DFT results

We ran DFT-r2SCAN on TiNbSi4 (F222) and found that its electronic density of states near the Fermi level (within about 0.2 eV) is 0.246 states/eV per atom. When In₃As₂Sb (Immm) (+2% biaxial strain in the (001) plane) is calculated with DFT-r2SCAN, the electronic density of states near the Fermi level (within about 0.2 eV) is 0.552 states/eV per atom, the strain energy per atom is 5.781 meV/atom and the ⟨σ∥⟩ (tension positive) is 1.780 GPa. We ran DFT-PBEsol on PdNiIn₂Bi (P3m1) (+0.75% biaxial strain in the (10-10) plane) and found that its electronic density of states near the Fermi level (within about 0.2 eV) is 0.506 states/eV per atom and its ⟨σ∥⟩ (tension positive) is 0.553 GPa. When Ti₅Ga₂N₃ (R3̄m) is calculated with DFT-PBEsol, the electronic density of states near the Fermi level (within about 0.2 eV) is 0.512 states/eV per atom. We ran DFT (LDA) on Ba₃Ga₄Si₂ (C2/m) and found that its electronic density of states near the Fermi level (within about 0.2 eV) is 0.503 states/eV per atom. We ran DFT-PBEsol on YV₂Ru₃ (P4/mmm) and found that its electronic density of states near the Fermi level (within about 0.2 eV) is 0.885 states/eV per atom. When Mn₇CuN₂ (P4/mmm) is calculated with DFT-r2SCAN, the electronic density of states near the Fermi level (within about 0.2 eV) is 0.499 states/eV per atom, the spin polarization near the Fermi level is 44.54 % and the largest local spin magnetic moment μ_spin is 3.054 Bohr magnetons. We ran DFT-PBEsol on Fe₆In₂SnSb (P6̄m2) and found that its electronic density of states near the Fermi level (within about 0.2 eV) is 0.850 states/eV per atom, its spin polarization near the Fermi level is -35.40 % and its largest local spin magnetic moment μ_spin is 2.372 Bohr magnetons. When Ni₂In₃ (P3̄m1) (-1.2% uniaxial strain along [0001]) is calculated with LDA (VWN), the electronic density of states near the Fermi level (within about 0.2 eV) is 0.345 states/eV per atom. When CaPt₂Au₄ (I4/mmm) (-2.4% uniaxial strain along [110]) is calculated with DFT-PBEsol, the electronic density of states near the Fermi level (within about 0.2 eV) is 0.391 states/eV per atom, the strain energy per atom is 6.138 meV/atom and the tension-positive uniaxial stress is -4.667 GPa. When TiNiB (P-3m1) is calculated with DFT-r2SCAN, the electronic density of states near the Fermi level (within about 0.2 eV) is 0.563 states/eV per atom. When Co3CuInBi (P3m1) is calculated with TM, the electronic density of states near the Fermi level (within about 0.2 eV) is 0.713 states/eV per atom, the spin polarization near the Fermi level is -11.38 % and the largest local spin magnetic moment μ_spin is 0.812 Bohr magnetons. We ran sX-LDA on Ti4GaSn (P-6m2) and found that its electronic density of states near the Fermi level (within about 0.2 eV) is 0.591 states/eV per atom. In the lab, unstrained TmMn2Ge2 (I4/mmm) shows an ordered moment of 6.63 μB (polycrystal, for Tm, 2 K, neutron powder diffraction). We ran HSE03 on TmMn₂Ge₂ (I4/mmm) (+3% biaxial strain in the (110) plane) and found that its electronic density of states near the Fermi level (within about 0.2 eV) is 0.326 states/eV per atom, its spin polarization near the Fermi level is -45.13 % and its largest local spin magnetic moment μ_spin is 3.739 Bohr magnetons. When Mg₄RhCu₂Ag (R3̄m) is calculated with SCAN+rVV10, the electronic density of states near the Fermi level (within about 0.2 eV) is 0.355 states/eV per atom. We ran DFT-r2SCAN on Ca2AuCu4As3 (P-4m2) (+1.2% biaxial strain in the (001) plane) and found that its electronic density of states near the Fermi level (within about 0.2 eV) is 0.314 states/eV per atom and its ⟨σ∥⟩ (tension positive) is 1.083 GPa. We ran DFT-HSE06 on Zr₂BiAs (R3̄m) and found that its electronic density of states near the Fermi level (within about 0.2 eV) is 0.353 states/eV per atom, its mean Fermi speed is 4.630 10⁵ m/s, its isotropic shear modulus μ (Hill approximation) is 52.48 GPa, its E_VRH is 134.8 GPa, its C11 is 162.8 GPa and its C12 is 62.05 GPa. When Sr₂CuPd₃P₄ (P4̄m2) (+1.5% biaxial strain in the (001) plane) is calculated with DFT (LDA) (remark: doubtful), the electronic density of states near the Fermi level (within about 0.2 eV) is 0.389 states/eV per atom. We ran MVS on YNb2Al4 (I4/mmm) and found that its electronic density of states near the Fermi level (within about 0.2 eV) is 0.406 states/eV per atom. When Mg2Sc2Ta (I4/mmm) is calculated with DFT-r2SCAN, the electronic density of states near the Fermi level (within about 0.2 eV) is 0.896 states/eV per atom. When Ta₂Mn₃Al (Cmmm) is calculated with DFT-PBEsol, the electronic density of states near the Fermi level (within about 0.2 eV) is 0.743 states/eV per atom, the spin polarization near the Fermi level is -72.59 % and the largest local spin magnetic moment μ_spin is 0.766 Bohr magnetons. When TiCoCu (Cmcm) is calculated with mBEEF, the electronic density of states near the Fermi level (within about 0.2 eV) is 0.401 states/eV per atom. Experimentally, SrRuO3 (perovskite, Pnma) has an ordered moment of 1.4 μB (for Ru, neutron diffraction). We ran r2SCAN-L on tetragonal perovskite SrRuO₃ (I4/mcm) and found that its electronic density of states near the Fermi level (within about 0.2 eV) is 0.288 states/eV per atom, its spin polarization near the Fermi level is -77.05 % and its largest local spin magnetic moment μ_spin is 1.380 Bohr magnetons. When Ga3Al2PSb4 (R3m) is calculated with DFT-r2SCAN, the electronic density of states near the Fermi level (within about 0.2 eV) is 0.034 states/eV per atom.